Simulation summary

We ran DFT (PBE) on Na3LiSb2Nb2O12 [R3] and found that its V/N is 11.8 A^3/atom.
When a tin-on-antimony substitution (SnSb) in tetragonal Mn2Sb (1/8 substitution) is calculated with DFT (r2SCAN) (remark: not the ground state; doubtful: two programs disagree under PBEsol), the unit-cell parameter c is 6.807 Å and the volumetric strain based on volume per atom is -0.020 %.
When a (10-10)-oriented slab of Sc2VN3 (thickness ≈ 8 Å, indexed as {211} in the underlying cubic cell, In substituted for the outermost Sc) is calculated with HSE06+D3(BJ)-ATM, the highest spin moment of any atom is 1.281 μB.
We ran HSE06@PBE on the (010) surface of SiO2 [Cc] (8.8-Å-thick slab) and found that its ionization energy is 7.93 eV. Experimentally, SiO2 (amorphous) has an ionisation energy of 9.4 eV.
When the (010) surface of InSn [C2/m] (10.2 Å film) is calculated with DFT (PBEsol), the mean NN distance is 3.165 Å, the geometric slab thickness excluding atomic radii is 7.960 Å and the minimum atomic pair distance r_min is 3.142 Å.
We ran DFT (PBEsol) on a carbon-on-nitrogen substitution (CN) in ZrN [P-3m1] (1/18 substitution) and found that its unit-cell parameter a is 3.179 Å, its unit-cell parameter c is 5.633 Å, its ⟨dNN⟩ (dopant site, 6-fold coordination) is 2.308 Å and its volumetric strain based on volume per atom is 0.540 %.
We ran DFT (PBE) on the (001) surface of Co [Fd-3m] (7.6-Å-thick slab) and found that its N(E) within ~0.2 eV of EF is 1.256 states/eV per atom, its spin polarization near EF is -74.59 % and its highest spin moment of any atom is 1.907 μB.
We ran DFT (PBE) on the (010) surface of WMo2AlN4 [Cm] (6.2-Å-thick slab) and found that its mean NN distance is 1.900 Å, its geometric slab thickness excluding atomic radii is 4.654 Å and its minimum atomic pair distance r_min is 1.791 Å.
When Na2H6SeSO10 [P1] is calculated with DFT (PBEsol), the electron effective mass m* is 0.87 m_0.
We ran DFT (PBEsol) on Al2NP [R3m] and found that its unit-cell parameter a is 3.452 Å, its unit-cell parameter c is 17.46 Å, its density is 2.736 g/cc, its mean NN distance is 2.031 Å and its minimum atomic pair distance r_min is 1.906 Å.
We ran DFT (PBE) on a neutral vacant oxygen site (Va_O) (2-fold site) in β-Mn2V2O7 (periodic cell with 33 atoms) (remark: not the ground state) and found that its average outward breathing displacement of the defect's nearest neighbours is 0.444 Å and its maximum atomic displacement in the host lattice is 0.448 Å.
We ran DFT (PBE) on the (100) surface of ZrTiO4 [Pmma] (7.8 Å film) and found that its calculated energy band gap is 2.41 eV. Measurements on bulk ZrTiO4 (alloy, Pbcn) find a band gap of 3.65 eV (diffuse reflectance at room temperature).
When a sheet of W2ZrMoSe8 is calculated with GFN1-xTB (tight binding), the calculated energy band gap is 0.23 eV.
We ran optB86b-vdW on a lead-on-bismuth substitution (PbBi) in Hg3Bi2S2Cl8 [C2/m] (25% Pb doping) and found that its calculated largest gap near EF is 2.648 eV and its calculated occupied-unoccupied gap is 0.000 eV. In the lab, undoped Hg3Bi2S2Cl8 (C2/m) shows an optical gap of 3.26 eV (at an unstated temperature, by optical measurement).
We ran rev-vdW-DF2 on Mo4S3Se4Te [P3m1] and found that its unit-cell parameter a is 3.279 Å and its unit-cell parameter c is 25.80 Å.
When a neutral nitrogen interstitial (N_i) in Sc4Ir7Si6 [Im-3m] (34-atom cell, chemical potentials of the pure elements) is calculated with TPSS (remark: doubtful: it includes the strain energy of another functional's geometry), the E_form is 0.85 eV.